{"compound": "TiNb", "space_group": "Fd-3m", "method": "LDA", "volume [Å³/atom]": 16.5}
{"compound": "Mo2Co3Ag", "space_group": "P-6m2", "method": "r²SCAN", "volume [Å³/atom]": 13.6}
{"compound": "Al4P2AsSb", "space_group": "Amm2", "system": "(001) plane strained biaxially by +0.75%", "method": "PET-OMAD-S (machine-learned potential)", "volume [Å³/atom]": 23.2}
{"compound": "BiFeO3 (bismuth ferrite)", "space_group": "R-3c", "method": "AM05+U", "volume [Å³/atom]": 11.8, "experimental value": "BiFeO3 (R3c): volume = 12.36 Å³/atom (296 K, diffraction)"}
{"compound": "GeSi3", "space_group": "Pmn21", "method": "r²SCAN", "volume [Å³/atom]": 20.7}
{"compound": "ScAlN2", "space_group": "R3m", "system": "-1% biaxial strain in the (11-20) plane", "method": "r²SCAN", "volume [Å³/atom]": 12.3}
{"compound": "Na3Ag3SbAs", "space_group": "R3m", "method": "SCAN", "volume [Å³/atom]": 24.2}
{"compound": "PbTaO3", "space_group": "Pm-3m", "method": "vdW-DF3-opt1", "volume [Å³/atom]": 13.2}
{"compound": "YInSi2O7", "space_group": "C2", "method": "LDA", "volume [Å³/atom]": 12.1}
{"compound": "Nb7Au", "space_group": "P4/mmm", "system": "at p = 4 GPa", "method": "HSE", "volume [Å³/atom]": 17.4}
{"compound": "Cs2NaLiZn2Se4", "space_group": "C222", "method": "vdW-DF2", "volume [Å³/atom]": 29.8}
{"compound": "SnGeBi2S5", "space_group": "R3m", "method": "rVV10", "volume [Å³/atom]": 26.0}
{"compound": "Na2LiLu3S6", "space_group": "C2/m", "method": "vdW-DF-C09", "volume [Å³/atom]": 20.5}
{"compound": "Mg2Y2Cu2As3P", "space_group": "Cm", "method": "r²SCAN", "volume [Å³/atom]": 20.1}
{"compound": "Ru3Zn2Si", "space_group": "P2/m", "method": "HSEsol", "volume [Å³/atom]": 12.7}
{"compound": "Mg2PtRhCu4", "space_group": "I4/mmm", "method": "HSE", "volume [Å³/atom]": 13.7}